Simulation summary

A slab model of the (110) surface of Pd₂RuHf₃ (approximately 9 Å thick, with Pt on the outermost Pd sites) was studied in BEEF-vdW, where its computed VBM–CBM gap equals 0.0 eV.

Within hybrid DFT (HSE06), the (010) surface of Al2B3As3Sb2 in Imm2 (3.7 Å film) is found to have a computed VBM–CBM gap of 0.0 eV.

Within DFT (PBEsol), tetragonal IrRuBaAs₂ in I4̄m2 is found to have a computed VBM–CBM gap of 0.0 eV.

Within HSE06+D3, a sheet of In2Te5 in C2/m (1 layer) is found to have a computed VBM–CBM gap of 1.8 eV.

The (112̄0) face of rhombohedral Al₅P₂AsSb₂ in R3m (thickness t = 8.2 Å) was studied in hybrid DFT (HSE06), where its computed VBM–CBM gap equals 1.5 eV.

A nanosheet of monoclinic NbZrHf₂S₈ in Pm (1L nanosheet) was studied in HISS+SOC, where its computed VBM–CBM gap equals 0.0 eV.

In the lab, Ti3Sb (Pm-3n) shows a band gap of 0 eV (a metal, no gap). cubic Ti₃Sb in Pm3̄m was studied in rMS-RPBEl, where its computed VBM–CBM gap equals 0.0 eV.

LaAu2Ag2 in I4/mmm was studied in OFR2, where its computed VBM–CBM gap equals 0.0 eV.

The (101̄1) face of rhombohedral Ni₇W₆ in R3̄m (thickness t = 12.1 Å) was studied in DFT (r2SCAN), where its computed VBM–CBM gap equals 0.0 eV.

Within HSE12s, the (010) face of orthorhombic CrHf₂N₃ in Immm (thickness t = 8.9 Å) is found to have a computed VBM–CBM gap of 0.0 eV.

Within SCAN+rVV10, orthorhombic AuPtMg₂Ba in Fmm2 is found to have a computed VBM–CBM gap of 0.0 eV.

Within hybrid DFT (HSE06), the (001) face of orthorhombic AlPtSc in Pnma (thickness t = 11.3 Å) is found to have a computed VBM–CBM gap of 0.0 eV.